When InGa2AsSb2 [No. 156] ((0001) biaxial strain, ε = -2.4%) is calculated with r2SCAN, the lattice constant a is 4.229 Å, the lattice constant c is 10.80 Å, the density is 5.684 g/cm³, the mean distance to the nearest neighbour is 2.598 Å, the shortest distance from As to its first shell of neighbours is 2.550 Å and the longest distance from As to its first shell of neighbours is 2.633 Å.
As measured, SrCN2 (R-3m) at ambient pressure has a = 3.973, c = 15.028 Å (293 K, diffraction). We ran PBEsol on beta-SrCN2 [R-3m] (at 6 GPa) and found that its lattice constant a is 3.797 Å, its lattice constant c is 14.97 Å, its density is 3.403 g/cm³, its mean distance to the nearest neighbour is 1.556 Å, its shortest distance from N to its first shell of neighbours is 1.231 Å and its longest distance from N to its first shell of neighbours is 1.231 Å.
When TiB2 (P6/mmm) is measured, a = 3.03, c = 3.23 Å (AlB2 type) and the density is 4.52 g/cm³ (AlB2 type, X-ray density). We ran r2SCAN on AlB2-type TiB2 [No. 191] and found that its lattice constant a is 3.025 Å, its lattice constant c is 3.222 Å, its density is 4.519 g/cm³, its mean distance to the nearest neighbour is 1.956 Å and its mean distance from Ti to its 12 nearest neighbours is 2.376 Å.
When K2PbGeBr6 [No. 146] (under 1.5 GPa) is calculated with HSE06, the lattice constant a is 7.823 Å, the lattice constant c is 19.09 Å, the density is 4.124 g/cm³, the mean distance to the nearest neighbour is 2.877 Å, the shortest distance from Pb to its first shell of neighbours is 2.969 Å and the longest distance from Pb to its first shell of neighbours is 2.977 Å.
We ran r2SCAN on LaCu2GeSi [No. 107] and found that its lattice constant a is 4.180 Å, its lattice constant c is 10.04 Å, its density is 6.942 g/cm³ and its mean distance to the nearest neighbour is 2.580 Å.
When Y2MnCo2 [No. 71] is calculated with PBEsol, the lattice constant a is 3.907 Å, the lattice constant b is 5.188 Å, the lattice constant c is 8.430 Å, the density is 6.815 g/cm³ and the mean distance to the nearest neighbour is 2.564 Å.
We ran r2SCAN on Sc3As2S [No. 164] ((0001) biaxial strain, ε = +1.2%) and found that its lattice constant a is 3.861 Å, its lattice constant c is 9.251 Å, its density is 4.404 g/cm³, its mean distance to the nearest neighbour is 2.701 Å, its shortest distance from S to its first shell of neighbours is 2.707 Å and its longest distance from S to its first shell of neighbours is 2.707 Å.
We ran HSE06 on FrPbF3 [R3c] and found that its lattice constant a is 6.985 Å, its lattice constant c is 16.58 Å, its density is 6.928 g/cm³, its mean distance to the nearest neighbour is 2.506 Å and its mean distance from Pb to its 6 nearest neighbours is 2.467 Å.
We ran HSE06 on GaTaO4 [No. 65] (under uniaxial strain of +3% in the [010] direction) and found that its lattice constant a is 6.472 Å, its lattice constant b is 6.895 Å, its lattice constant c is 3.000 Å, its density is 7.808 g/cm³, its mean distance to the nearest neighbour is 1.970 Å and its shortest distance from O to its first shell of neighbours is 1.957 Å.
We ran r2SCAN on HfTaNbC3 [No. 156] and found that its lattice constant a is 3.202 Å, its lattice constant c is 7.824 Å, its density is 11.67 g/cm³, its mean distance to the nearest neighbour is 2.249 Å, its shortest distance from C to its first shell of neighbours is 2.221 Å and its longest distance from C to its first shell of neighbours is 2.304 Å.
When MgSc2SnO6 [No. 146] (under 12 GPa) is calculated with r2SCAN, the lattice constant a is 5.207 Å, the lattice constant c is 13.80 Å, the density is 5.057 g/cm³, the mean distance to the nearest neighbour is 2.007 Å, the shortest distance from O to its first shell of neighbours is 2.003 Å and the longest distance from O to its first shell of neighbours is 2.182 Å.
We ran HSE06 on ZnCdHg2SeTe3 [No. 25] and found that its lattice constant a is 4.486 Å, its lattice constant b is 9.048 Å, its lattice constant c is 6.313 Å, its density is 6.744 g/cm³ and its mean distance to the nearest neighbour is 2.686 Å.
When AgSeO3 [No. 11] ((001) biaxial strain, ε = +1.5%) is calculated with HSE06, the lattice constant a is 5.501 Å, the lattice constant b is 7.119 Å, the lattice constant c is 6.770 Å, the density is 6.018 g/cm³, the mean distance to the nearest neighbour is 1.846 Å and the shortest distance from O to its first shell of neighbours is 1.641 Å.
When NiAu2Zn3 [P4/mmm] is calculated with r2SCAN, the lattice constant a is 3.007 Å, the lattice constant c is 9.465 Å, the density is 12.59 g/cm³ and the mean distance to the nearest neighbour is 2.611 Å.
When ordered Ge0.5Si2.5C [No. 156] is calculated with PBEsol, the lattice constant a is 3.373 Å, the lattice constant c is 11.96 Å, the density is 3.339 g/cm³ and the mean distance to the nearest neighbour is 2.051 Å.
When MgZnO2 [P-3m1] (+0.5% uniaxial strain along [0001]) is calculated with r2SCAN, the lattice constant a is 2.993 Å, the lattice constant c is 14.76 Å, the density is 5.296 g/cm³, the mean distance to the nearest neighbour is 2.115 Å, the shortest distance from O to its first shell of neighbours is 2.095 Å and the longest distance from O to its first shell of neighbours is 2.143 Å.